Computed values

Compound & Space group & Functional & Calculated band gap [eV] & experimental value \\
\hline
GeS & Cmc2$_1$ & DFT-HSE06 & 1.11 & GeS (phase not stated): band gap = 1.65 eV (indirect, bulk) \\
Na$_3$LiTi$_2$O$_6$ & C2/m & DFT-HSE06 & 4.92 & - \\
Pb$_3$In$_2$Se$_6$ & C2/m & DFT-HSE06 & 0.36 & - \\
NaLiAs$_2$S$_4$ & Pc & DFT-HSE06 & 1.99 & - \\
Na2CdSiSe4 & I-4 & r²SCAN+rVV10 & 2.54 & - \\
TlInSe$_2$ & P6$_3$/mmc & DFT-HSE06 & 0.88 & TlInSe2 (I4/mcm): band gap = 1.18 eV (300 K, optical absorption edge) \\
2H-PbI$_2$ & - & DFT-HSE06 & 2.93 & band gap = 2.55 eV (a direct gap, at about 4 K, from the exciton series) \\
ordered W$_{0.5}$Mo$_{0.5}$O$_3$ & R3 & r²SCAN+rVV10 & 2.80 & - \\
Sr$_2$SiAs$_2$F$_2$ & P$\bar{4}$m2 & DFT-HSE06 & 0.67 & - \\
Rb$_3$(SeO$_4$)F & P$\bar{4}$3m & DFT-HSE06 & 6.02 & - \\
Na$_5$As$_2$H & I4$_1$md & DFT-r2SCAN & 1.02 & - \\
BeAl$_3$ZrO$_3$(BO$_3$)$_3$ & R32 & DFT-HSE06 & 4.00 & - \\
YAuO$_2$ & P6$_3$/mmc & DFT-HSE06 & 3.65 & - \\
Cu$_3$VO$_4$ & I$\bar{4}$2m & DFT-r2SCAN & 0.43 & optical gap = 1.17 eV (roughly, at an unstated temperature, by diffuse reflectance, on a powder) \\
Li$_7$PbSi$_2$ & Cmmm & DFT-PBEsol & 0.00 & - \\
Mo$_2$PdAl$_2$B$_2$ & Cmmm & DFT-PBEsol & 0.00 & - \\